Formula & Symmetry & System & Theory & Calculated VBM–CBM gap [eV] & experiment \\
\hline
orthorhombic InAl2NAs2 & Imm2, No. 44 & -0.75% equibiaxial strain in (100) & DFT-HSE06 & 0.9 & - \\
rhombohedral In4AlAs3Sb2 & R3m, No. 160 & +1.5% equibiaxial strain in (0001) & DFT-HSE06 & 0.0 & - \\
orthorhombic In4AlSb3As2 & Imm2, No. 44 & lattice fixed to that of Ga4AlSb3As2 & DFT-HSE06 & 1.4 & - \\
beta-cristobalite SiO2 & I-42d, No. 122 & - & r2SCAN0 & 8.7 & SiO2 (phase not stated): band gap = 9.0 eV (300 K) \\
NiO & R-3m & -2.25% uniaxial strain along [11-20] & DFT (LDA) & 0.6 & unstrained NiO (R-3m): band gap = 4.0 eV (powder, O K-edge x-ray emission and absorption) \\
monoclinic Cu2Al2SeS3 & C2, No. 5 & - & DFT-HSE06 & 2.9 & - \\
monoclinic Pb2ZrTiO6 & Cm, No. 8 & -1.5% equibiaxial strain in (010) & HISS & 4.2 & - \\
baddeleyite-type TiO2 & P2_1/c, No. 14 & under biaxial strain of +3% in the (001) plane, other dimensions fixed & DFT-r2SCAN & 2.8 & unstrained TiO2 (phase not stated): band gap = 3.0 eV (298 K) \\
orthorhombic ReB & Pnma, No. 62 & - & LDA (VWN) & 0.0 & - \\
orthorhombic B3As2Sb & Imm2, No. 44 & +2.4% equibiaxial strain in (010) & DFT-HSE06 & 1.5 & - \\
tetragonal AgBS2 & I-42d, No. 122 & - & DFT-HSE06 & 3.0 & - \\
tetragonal BaPb2MgO & P4/mmm, No. 123 & - & WC & 0.0 & - \\